Within r²SCAN, Na8SnO6 (P63cm) is found to have a mass per unit volume of 2.94 g/cm^3, a decomposition energy (negative if stable) of 27 meV per atom and an E_coh of 3.48 eV per atom.
Sr4Ni3O9 (P321) was studied in r2SCAN+U with independent particles and r2SCAN+U's gap, at long wavelengths, where its independent-particle birefringence Δn in the long-wavelength limit equals 0.195 and its index of refraction n(λ → ∞) at the independent-particle level equals 2.42.
Within Boltzmann equation in r2SCAN+rVV10, with Ga's mass set to 209, orthorhombic Sc2GaP (#63) (temperature: 300, grain: 20, mass of: Ga, mass: 209.0) is found to have a mean fractional linewidth ⟨Γ/ω⟩ at T = 300 K from the phonon BTE (r2SCAN, one element assigned a different mass) of 0.64 %, a relative coherence contribution to the lattice thermal conductivity at 300 K (BTE, r2SCAN, one element's mass changed) of 0.97 %, a four-phonon contribution to the total scattering rate of heat-carrying phonons at 300 K with one element's mass modified (BTE, r2SCAN) of 9.4 % and a mean free path Λ50 at which the normalized cumulative κ_lat reaches 0.5 (r²SCAN BTE, one element's mass modified, T = 300 K) of 36.0 nm.
Within r2SCAN+U, Li5Ti2V3O10 (P-1) (remark: the magnetic order is undecided) is found to have a maximum on-site magnetic moment of 2.03 μB, a magnetization of 0.13 T and a ferromagnetic stabilization energy relative to the lowest competing magnetic order of -161 meV per magnetic atom.
cubic ErPdCu4 (#216) was studied in r²SCAN, where its cell volume per atom equals 14.1 Å³/atom.
TlScS2 (P63/mmc) was studied in r²SCAN, where its formation energy equals -1.59 eV per atom.
Measurements on La2Mo3O12 (C2/c) find a band gap of 3.6 eV (crystalline La2Mo3O12 with isolated MoO4 tetrahedra, powder, diffuse reflectance). monoclinic La2Mo3O12 (lanthanum(III) molybdate) (#15) was studied in HSE06, where its computed minimum direct band gap equals 5.10 eV.
Measurements on Ba3(AsO4)2 (R-3m) find a volume of 15.63 Å³/atom (diffraction). Within r2SCAN+rVV10, Ba3(AsO4)2 (R-3m) is found to have a cell volume per atom of 15.6 Å³/atom.
Within r²SCAN, orthorhombic Li6MgAl2 (#58) is found to have a spin polarization of the current (negative for minority spin) of 0.00 %, a ħω_p (minimum over directions) of 4.16 eV, an intraband plasma frequency maximised over crystal directions of 5.79 eV, a ρλ product of 14.7 10⁻¹⁶ Ω m², a (ρλ)_min (best transport axis) of 11.5 10⁻¹⁶ Ω m² and a highest ρλ among the transport axes of 18.1 10⁻¹⁶ Ω m².
tetragonal Ir5Sn7 (#107) was studied in r²SCAN, where its width of the hyperbolic energy window equals 0.00 eV, its chroma C* equals 2, its L* equals 74, its CIELAB a* equals -1, its b* equals 2 and its lowest principal plasma energy equals 2.20 eV.
Within Boltzmann equation in r2SCAN+U, MnVO4 (Pnma) (temperature: 300) (remark: without scattering by spins) is found to have a mean phonon thermal conductivity κph at 300 K calculated using r2SCAN with a Hubbard U correction of 4.86 W/m·K, a lowest directional κL at 300 K (r2SCAN+U, phonon BTE) of 4.44 W/m·K and a lattice thermal conductivity anisotropy κ_max/κ_min at 300 K (r2SCAN+U, BTE) of 1.14.
Within HSE06, Y2AgTe (R-3m) is found to have a magnetic moment of 0.00 μB/atom.